Calculated properties

formula; space group; case; functional; remark; calculated energy band gap [eV]; measured
CrTiH5; Immm; -; hybrid DFT (HSE06); -; 0.00; -
SnSSe; Ima2; -; optB88-vdW; -; 1.36; SnSSe (alloy, P-3m1): band gap 1.59 eV (nanostructure, diffuse reflectance)
In2AlP2As; Cm; on the lattice of In2GaP2As; hybrid DFT (HSE06); -; 1.71; -
Sr2Ni2As2N; C2/m; under uniaxial strain of -1% in the [001] direction; PBEsol+DMFT; -; 0.00; -
Cd2Hg3Te5; R3m; -; hybrid DFT (HSE06); doubtful: differences from other cells or methods may come from unequal k-meshes, smearings or other settings; 0.39; -
ZrTaTi2Si4; Pmmm; -; DFT (PBEsol); -; 0.00; -
MgCdZn4Se6; P3m1; -; hybrid DFT (HSE06); -; 1.99; -
CrWN2; Pmm2; ε_biax = -1.6% in the (001) plane; r2SCAN+rVV10; -; 0.00; -
Sc3CoGa3Ge2; P-62m; under uniaxial strain of -0.75% in the [1-100] direction; hybrid DFT (HSE06); -; 0.00; -
cubic perovskite CsPbBr3; -; uniaxially strained by -4.5% along [001], zero transverse strain; DFT (PBEsol); -; 1.06; -
YNi2P2; P4/nmm; lattice fixed to that of YIr2P2; PBEsol+DMFT; -; 0.00; -
AgAl; Pm-3m; on the lattice of AgIn; TPSS; -; 0.00; -